Simulation summary

Q: What does DFT-PBEsol give for La₃YO (#221)?
A: The volume is 26.4 A^3/atom.

Task: estimate the SG4 result for InGaAsSb (Pmm2) (-4.5% uniaxial strain along [100]).
Answer: volume 27.7 A^3/atom

Task: estimate the DFT-r2SCAN result for Ca₂BaTe₃ (#164).
Answer: volume 36.2 A^3/atom

Q: What does r2SCAN-L give for SnSi3 (Cm) (-1.5% biaxial strain in the (001) plane)?
A: The volume is 22.8 A^3/atom.

Q: What does WC give for Ni₂CuAl (#225)?
A: The volume is 11.2 A^3/atom.

Experiment gives unstrained Mg3BN3 (P63/mmc) a volume of 12.46 Å³/atom (diffraction).
Task: estimate the DFT-HSE06 result for magnesium boron nitride (Mg₃BN₃) (#123) (biaxial ε∥ = -1.5%, (001) plane).
Answer: volume 10.4 A^3/atom

Task: estimate the r2SCAN+rVV10 result for BeSnP2 (I-42d).
Answer: volume 19.8 A^3/atom

Task: estimate the DFT-r2SCAN result for ordered Zn₀.₂₅Cd₀.₇₅S (#215).
Answer: volume 23.8 A^3/atom

Task: estimate the rSCAN result for Nb2PtNi (P4/mmm).
Answer: volume 15.1 A^3/atom

Q: What does DFT-PBEsol give for Ru₄Al₃Ge (#123)?
A: The volume is 13.2 A^3/atom.

Q: What does DFT-r2SCAN give for NaTlS (P3m1)?
A: The volume is 27.3 A^3/atom.

Task: estimate the DFT-PBEsol result for Hg₂CdTe₃ (#44).
Answer: volume 34.4 A^3/atom

Q: What does DFT-PBEsol give for Ta2ZnAl (Amm2)?
A: The volume is 16.0 A^3/atom.

Q: What does PET-OMat-S (machine-learned potential) give for stannite-type Ag₂ZnGeSe₄?
A: The volume is 25.7 A^3/atom.

Q: What does DFT (LDA) give for MgBiO₃ (#148)?
A: The volume is 13.5 A^3/atom.

Task: estimate the PBE0+SOC result for RbCdBiBr₃Cl₃ (#1).
Answer: volume 36.8 A^3/atom

Task: estimate the DFT (LDA) result for Cd₃Hg₃Se₅Te (#156) (biaxial ε∥ = -1%, (101̄0) plane).
Answer: volume 28.5 A^3/atom

Q: What does DFT-r2SCAN give for Cs₃LuBrCl₅ (#1)?
A: The volume is 38.5 A^3/atom.

Q: What does DFT-PBEsol give for PbCd₃Se₃Te (#25) (biaxial ε∥ = +3%, (010) plane)?
A: The volume is 32.9 A^3/atom.

Task: estimate the PET-OMAD-S (machine-learned potential) result for Ti₄GaC₂As (#187).
Answer: volume 13.1 A^3/atom

Task: estimate the DFT-r2SCAN result for K2V2Br5Cl (Amm2) (remark: not the ground state).
Answer: volume 29.5 A^3/atom

Q: What does SCAN+rVV10 give for SbAsP₂ (#8)?
A: The volume is 25.5 A^3/atom.

Task: estimate the vdW-DF result for ordered In₀.₂₅Ga₀.₅Al₀.₂₅P (#160).
Answer: volume 23.5 A^3/atom

Q: What does DFT-PBEsol give for ordered BeS₀.₅Se₀.₅ (#115) (ε_[110] = +0.8%, uniaxial)?
A: The volume is 15.5 A^3/atom.